Calculated properties

With DFT (r2SCAN), we obtain for rocksalt indium nitride a Voigt–Reuss–Hill shear modulus of 109.6 GPa, an isotropic Young's modulus in the Voigt–Reuss–Hill (VRH) scheme of 275.3 GPa, a second-order elastic constant C11 of 296.4 GPa, a second-order elastic constant C12 of 133.5 GPa and a second-order elastic constant C44 of 133.8 GPa.
Calculations on AlBiO3 (R3m) (at a pressure of 2.5 GPa) with DFT (PBE) yield a ΔH relative to R3c of 8.740 meV per atom.
Calculations on TaSi3C4 (P3m1) with GFN1-xTB (tight binding) yield an incompressibility of 179 GPa.
Calculations on Cs3Cu8Se6 (C2/m) (+1% biaxial strain in the (001) plane, other dimensions held) with DFT (PBEsol) yield a strain energy of 1.099 meV per atom and an average in-plane normal stress (+ tensile, − compressive) of 0.968 GPa.
Calculations on ScInAlN3 (P3m1) with MACE-MPA-0+D3(BJ) (machine-learned potential) yield a lowest zone-center optical phonon frequency (negative if imaginary) of 127.9 cm-1.
With PBE+U, we obtain for GaFeMg2O5 (Ima2) a ΔEf of -2.38 eV/atom.
With DFT (r2SCAN), we obtain for barium triselenide (P-42_1m) (ε_biax = +2.25% in the (001) plane) a relative change in the (001) interplanar spacing of -1.361 %.
With r²SCAN+rVV10, we obtain for SnIr2Li (Fm-3m) a calculated bandgap energy of 0.00 eV.
With r²SCAN+D3(BJ)-ATM, we obtain for Nb2TiSnS8 (P3m1) (using the SnZrNb2S8 cell parameters) a DOS within ~0.4 eV of EF of 0.391 states/eV per atom.
With DFT (PBE), we obtain for HZO (Pmmn) (uniaxially strained by -1% along [100]) a unit-cell parameter a of 3.569 Å, a b lattice parameter of 3.628 Å, a lattice constant c of 10.52 Å, a density of 8.136 g/cm^3, a mean nearest-neighbor separation of 2.067 Å and a shortest bond length from Hf to its first coordination sphere of 2.057 Å.
Calculations on GaAlN2 (Cm) with revPBE+D3 (remark: doubtful: it includes the strain energy of another functional's geometry) yield a ΔEf of -1.10 eV/atom.
With rigid-ion Morse (force field), we obtain for silica (P6_322) (remark: doubtful) a mean atomic volume of 17.0 Å3/atom. Experimentally, SiO2 (P3221) has a volume of 12.55 Å³/atom (diffraction).
Calculations on NiAg2Al3 (P4/mmm) (-0.75% biaxial strain in the (001) plane) with revTPSS yield a DOS within ~0.2 eV of EF of 0.298 states/eV per atom.
With DFT (PBE), we obtain for Al2In3As2Sb3 (Imm2) a mean atomic volume of 30.9 Å3/atom.
With MEAM (force field), we obtain for Fe4Co (Fmmm) (+2.25% shear strain between [100] and [010]) a strain energy of 2.336 meV per atom and a τ of 2.868 GPa.
With DFT (PBE), we obtain for cubic SrZrO3 (Pm-3m) (at 2.5 GPa) a unit-cell parameter a of 4.151 Å, a density of 5.268 g/cm^3, a mean nearest-neighbor separation of 2.247 Å, a shortest bond length from O to its first coordination sphere of 2.075 Å, a distance from oxygen to the furthest atom in its first coordination sphere of 2.075 Å and a dilatation ΔV/V of -1.577 %. In the lab, SrZrO3 (cubic perovskite, Pm-3m) at ambient pressure shows a = 4.154 Å. In the lab, SrZrO3 (cubic, Pm-3m) at ambient pressure shows a density of 5.48 g/cm³ (theoretical (X-ray) density).